First-principles data

compound & symmetry & case & functional & remark & result & experiment \\
\hline
MgZrRhIn(110) & F$\bar{4}$3m & 4.6 Å film & vdW-DF-C09 & - & work function 3.5 eV & - \\
Cd5S3SeTe & Imm2 & (010) surface, 4.3 Å film & BEEF-vdW & doubtful: it includes the strain energy of another functional's geometry & surface energy 0.3 J/m2 & - \\
Sc$_{3}$Ru$_{2}$Co & - & slab model of the (110) surface, about 9 Å thick ({110} on the underlying cubic axes), with Rh for the outermost Co & hybrid DFT (HSE06) & - & density of states within about 0.2 eV of the Fermi level 0.592 states/eV per atom & - \\
TaW$_{4}$MoN$_{6}$ & P3m1 & neutral vacancy on the W sublattice (VW) (site 1 of 4), 48-atom cell & DFT (r2SCAN) & - & density of states within about 0.4 eV of the Fermi level 0.536 states/eV per atom & - \\
BiSb$_{5}$Se$_{2}$Te$_{7}$ & P3m1 & Se-site P (PSe) (3-fold site), 1 in 6 & optB88-vdW & doubtful: it includes the strain energy of another functional's geometry & substitution energy 1.2 eV & - \\
epsilon-InSe & P-6m2 & Mo substituting for In (site 2 of 2), 1 in 16 & hybrid DFT (HSE06) & - & calculated widest gap near the Fermi level 0.286 eV; net spin moment of the cell 3 μB; largest spin moment on one atom 2.388 μB & undoped InSe (P-6m2): band gap = 1.31 eV (4 K, near-band-edge photoluminescence peak) \\
WAlO$_{4}$(100) & Cmmm & 15.9 Å film & optB86b-vdW & - & calculated band gap 0.0 eV & - \\
CoNiCu2 & P3m1 & neutral Ni vacancy, 36-atom cell & r2SCAN+rVV10 & - & density of states within about 0.4 eV of the Fermi level 0.685 states/eV per atom; spin polarisation near the Fermi level -58.51 %; largest spin moment on one atom 2.013 μB & - \\
hcp Hf(0001) & - & 15.0 Å film & DFT (r2SCAN) & - & density of states within about 0.2 eV of the Fermi level 1.009 states/eV per atom & - \\
CaMg$_{6}$Zn$_{6}$ & P6/mmm & neutral vacancy on the Mg sublattice (VMg) (12-fold site), 39-atom cell, from the pure elements & DFT (PBEsol) & - & defect formation energy 0.6 eV & - \\
GaAlS$_{3}$ & - & 2D form & DFT (r2SCAN) & - & electron affinity 3.7 eV & - \\
Cu$_{2}$CrS$_{4}$ & - & 2D form & DFT (PBEsol) & - & ionization energy 5.4 eV & - \\
K2ScRuO6 & Fm-3m & - & DFT (PBEsol) & - & density of states within about 0.4 eV of the Fermi level 0.390 states/eV per atom & - \\
SrScHfPt$_{2}$ & - & slab model of the (100) surface, about 9 Å thick, with Ir for the outermost Pt & DFT (r2SCAN) & - & work function 3.3 eV & - \\
MgCd$_{6}$ZnSe$_{8}$ & P$\bar{4}$2m & - & hybrid DFT (HSE06) & - & calculated widest gap near the Fermi level 1.809 eV; calculated gap between filled and empty levels 1.809 eV & - \\
La$_{3}$IrO$_{7}$ & Cmcm & - & AM05 & - & net moment 0.2 μB/atom & - \\